Computed values

formula	space group	system	method	volume per atom [A^3/atom]	measured
InGa2AlP4	P3m1	-	PET-MAD-S 1.6 (machine-learned potential)	21.6	-
Zr<sub>6</sub>Ag<sub>3</sub>Al<sub>2</sub>In	Cmmm	-	SG4	19.3	-
magnesium cyanamide (MgCN<sub>2</sub>)	R-3m	-	PET-MAD-S 1.6 (machine-learned potential)	10.9	-
CdInAsS	R3m	-	AM05	26.8	-
famatinite Cu<sub>3</sub>SbS<sub>4</sub>	I-42m	+1.6% (100) biaxial strain	PET-MAD-S 1.6 (machine-learned potential)	19.6	unstrained Cu3SbS4 (I-42m): volume 19.49 Å³/atom (diffraction)
Ti<sub>3</sub>Fe<sub>3</sub>Ir<sub>3</sub>InGa<sub>2</sub>	Imm2	-	r2SCAN+rVV10	13.6	-
Pb<sub>5</sub>S<sub>4</sub>Se	R-3m	-	DFT-r2SCAN	27.2	-
In<sub>2</sub>AlAs<sub>2</sub>Bi	Imm2	-	DFT-r2SCAN	29.5	-